Computed values

When Mg0.5Zn0.5O (alloy) is measured, the band gap is 4.5 eV (film). HSE gives MgZnO2 in Pmc21 a calculated energy gap of 3.84 eV.
HSE predicts that SrMo2O4(AsO4)2 in P21/c has a calculated energy gap of 4.41 eV.
HSE06+D3 gives GeTe7S16 in R-3m a calculated energy gap of 0.77 eV.
PBE0 predicts that BiZr15O32 in P1 has a calculated energy gap of 1.76 eV.
DD-RSH-CAM with spin-orbit coupling predicts that BiGaO3 in Pcca has a calculated energy gap of 3.68 eV.
r²SCAN predicts that Lu16NbV15O64 in I-4m2 has a calculated energy gap of 3.37 eV.
an optimally tuned hybrid with spin-orbit coupling gives Cd3ZnTe4 in I-42m a calculated energy gap of 1.81 eV.
HSE predicts that MgCuAs in Pnma has a calculated energy gap of 0.45 eV.
HSE gives gunningite (ZnSO4·H2O) a calculated energy gap of 6.71 eV.
r²SCAN predicts that La3Au4In7 in C2/m has a calculated energy gap of 0.00 eV.
HSE gives LuInO3 in Ibca a calculated energy gap of 3.60 eV.
r2SCAN+rVV10 predicts that KAgSn3 in I4mm has a calculated energy gap of 0.00 eV.
G0W0 with spin-orbit coupling predicts that Ag2HgSiTe2Se2 in C2 has a calculated energy gap of 0.96 eV.
HSE predicts that orthorhombic CaZrO3 in Pnma has a calculated energy gap of 5.66 eV.
r2SCAN+U+rVV10 predicts that perovskite YCrO3 has a calculated energy gap of 2.99 eV.
HSE predicts that La2HgO4 in C2/m has a calculated energy gap of 3.88 eV.
Experimentally, AgGaTe2 (I-42d) has a band gap of 1.32 eV (chalcopyrite, direct). an optimally tuned hybrid with spin-orbit coupling gives chalcopyrite AgGaTe2 a calculated energy gap of 1.14 eV.
r²SCAN gives Ca3In2O6 in Pmc21 a calculated energy gap of 2.87 eV.
HSE predicts that Rb3V5O14 in P31m has a calculated energy gap of 3.49 eV.
In the lab, SnO2 (Pbcn) shows a band gap of 3.74 eV (film, optical transmission). an optimally tuned hybrid with spin-orbit coupling predicts that alpha-PbO2-type SnO2 has a calculated energy gap of 3.79 eV.
HSE gives Ti16Sn3RuO40 in P1 a calculated energy gap of 2.39 eV.
DD-r2SCANH with spin-orbit coupling gives KAsO3 in P212121 a calculated energy gap of 8.05 eV.
r²SCAN predicts that Y2NiGe4 in Amm2 (spin-paired calculation) has a calculated energy gap of 0.00 eV.
When CdTiO3 (R-3) is measured, the band gap is 4.0 eV (film, 151.04 nm, UV-Vis transmission). HSE predicts that ilmenite CdTiO3 in R-3 has a calculated energy gap of 4.69 eV.
HSE gives Ag16Hg7Sn8WSe32 in P1 a calculated energy gap of 0.49 eV.
HSE gives KTl7S8O24F8 in Cm a calculated energy gap of 6.26 eV.
HSEsol gives LiSr4B3N6 in Im-3m a calculated energy gap of 3.17 eV.
HSE predicts that Pr3TmO6 in R-3 (remark: 4f levels left out) has a calculated energy gap of 5.47 eV.
HSE gives Ag2GeSe2S in Cmc21 a calculated energy gap of 1.06 eV.
HSE gives Ba5Cr5O14 in P-3m1 a calculated energy gap of 1.93 eV.
Experimentally, MgTiO3 (R-3) has a band gap of 3.7 eV (geikielite). an optimally tuned hybrid predicts that geikielite (MgTiO3) has a calculated energy gap of 5.94 eV.
r²SCAN gives HfTi3C4 in R-3m a calculated energy gap of 0.00 eV.